{"formula": "KNi2As2", "sg": "No. 139", "xc": "r2SCAN+rVV10", "theoretical density [g/cm³]": 5.21, "cohesive energy [eV/atom]": 3.80, "electronic density of states at the Fermi level N(E_F) [per eV per atom]": 0.557}
{"formula": "SrPd5", "sg": "No. 191", "xc": "DFT-r2SCAN", "volume [Å³ per atom]": 18.6, "observed": "volume 18.37 Å³/atom (diffraction)"}
{"formula": "Ba2BiSb2", "sg": "No. 12", "xc": "r2SCAN+rVV10", "formation energy per atom [eV/atom]": -1.03}
{"formula": "Ga2S3", "sg": "No. 12", "xc": "r2SCAN+rVV10", "formation energy per atom [eV/atom]": -0.72, "observed": "Ga2S3 (Cc): formation enthalpy -516.3 kJ/mol (298 K)"}
{"formula": "NaLiZnO2", "sg": "No. 12", "xc": "DFT-r2SCAN", "remark": "or more", "hole effective mass in the heaviest direction [m0]": 50}
{"formula": "BaSb2S4", "sg": "No. 4", "xc": "DFT-HSE06", "computed bandgap [eV]": 1.64}
{"formula": "Sc2IrPd", "sg": "No. 225", "xc": "DFT-r2SCAN", "line resistivity at 8 nm linewidth and 300 K (square cross-section, r2SCAN) [μΩ cm]": 12.4}
{"formula": "Li5Nb5W3O24", "sg": "R3", "xc": "DFT-r2SCAN", "electronic contribution to the dielectric constant": 5.06, "frequency of the softest optical mode at the Brillouin-zone center [cm⁻¹]": 77, "wavenumber of the highest vibrational mode at the Brillouin zone center with TO–LO splitting [cm⁻¹]": 969, "mean polar phonon frequency [cm⁻¹]": 180}
{"formula": "ScTiTaO6", "sg": "No. 102", "xc": "DFT-r2SCAN", "computed smallest direct gap [eV]": 2.84}
{"formula": "Sn2OF2", "sg": "No. 11", "xc": "the Bethe-Salpeter equation (on r2SCAN's bands)", "BSE binding energy of the lowest singlet exciton [eV]": 0.329}
{"formula": "GeO2", "sg": "I-42d", "xc": "DFT-r2SCAN", "ε_∞ (r2SCAN)": 2.67, "observed": "GeO2 (P42/mnm): electronic permittivity 4.1 (in the basal plane)"}
{"formula": "Ni3Ga4Al3", "sg": "No. 229", "xc": "DFT-PBEsol", "average linear CTE at 300 K from full quasi-harmonic PBEsol calculations [ppm/K]": 12.8, "PBEsol percentage of the other modes' thermal expansion cancelled at 300 K by phonons that stiffen on expansion [%]": 3}
{"formula": "K2ZrV2O8", "sg": "No. 147", "xc": "DFT-HSE06", "computed smallest direct gap [eV]": 5.14}
{"formula": "Pt2HfO6", "sg": "No. 162", "xc": "DFT-HSE06", "computed smallest direct gap [eV]": 3.41}
{"formula": "Ca5MgP4", "sg": "No. 11", "xc": "r2SCAN+rVV10", "remark": "without LO-TO splitting", "top zone-centre optical mode [cm⁻¹]": 369}
{"formula": "RbAg3Te2", "sg": "No. 12", "xc": "DFT-r2SCAN", "ε_∞ (r2SCAN)": 7.95}
{"formula": "Tl8B2Se6BrCl", "sg": "No. 38", "xc": "DFT-r2SCAN", "magnetic moment [μB/atom]": 0.00}
{"formula": "rhombohedral V2O3", "xc": "r2SCAN+rVV10", "theoretical density [g/cm³]": 5.07, "decomposition energy (negative if stable) [meV per atom]": -44, "cohesive energy [eV/atom]": 6.39, "observed": "density 4.87 g/cm³ (293 K), cohesive energy 6.2 eV per atom (heat of atomization of crystalline solid)"}
{"formula": "Bi4Se3", "sg": "No. 166", "xc": "DFT-PBEsol", "magnetic moment [μB/atom]": 0.00}
{"formula": "K2NbO3(OH)", "sg": "No. 7", "xc": "PBE0", "computed smallest direct gap [eV]": 5.39, "theoretical density [g/cm³]": 3.49}
{"formula": "Na4LiMg2AlF12", "sg": "No. 2", "xc": "DFT-r2SCAN", "remark": "without LO-TO splitting", "top zone-centre optical mode [cm⁻¹]": 625}
{"formula": "Mn3Pt", "sg": "P-4m2", "xc": "DFT-r2SCAN", "volume [Å³ per atom]": 14.6, "observed": "Mn3Pt (Pm-3m): volume 14.08 Å³/atom (diffraction)"}
{"formula": "LiInF4", "sg": "Pbcn", "xc": "r2SCAN+rVV10", "theoretical density [g/cm³]": 4.82, "cohesive energy [eV/atom]": 4.29}
{"formula": "LiDyTi2O6", "sg": "No. 26", "xc": "DFT-HSE06", "remark": "4f levels left out", "computed bandgap [eV]": 4.90}
{"formula": "Si17N21", "sg": "No. 12", "xc": "DFT-r2SCAN", "theoretical density [g/cm³]": 3.05, "decomposition energy (negative if stable) [meV per atom]": 45, "cohesive energy [eV/atom]": 5.93}
{"formula": "MgTiN2", "sg": "No. 8", "xc": "DFT-r2SCAN", "volume [Å³ per atom]": 9.8}
{"formula": "Na3F2", "sg": "P-3m1", "xc": "DFT-PBE", "theoretical density [g/cm³]": 2.07, "decomposition energy (negative if stable) [meV per atom]": 59, "cohesive energy [eV/atom]": 3.22, "electronic density of states at the Fermi level N(E_F) [per eV per atom]": 0.09}
{"formula": "BiIBr2", "sg": "Pnma", "xc": "r2SCAN+D3, averaged at 300 K", "avg. m_h* [m0]": 2.04}
{"formula": "ScWC2", "sg": "P63/mmc", "xc": "DFT-r2SCAN", "formation energy per atom [eV/atom]": -0.46}
{"formula": "CdB21N21", "sg": "No. 143", "xc": "DFT-HSE06", "computed bandgap [eV]": 4.12}
{"formula": "ZrBrCl2", "sg": "No. 63", "xc": "DFT-r2SCAN", "lowest of the three principal plasma energies [eV]": 0.16, "solar absorption efficiency of a flat surface [%]": 71, "−ε_1/ε_2 at 633 nm": 0.00, "R(633 nm) [%]": 34, "T_vis (daylight, 10 nm thick film) [%]": 98}
{"formula": "Na3PSe2S2", "sg": "Fmm2", "xc": "r2SCAN+rVV10", "static k value": 9.3}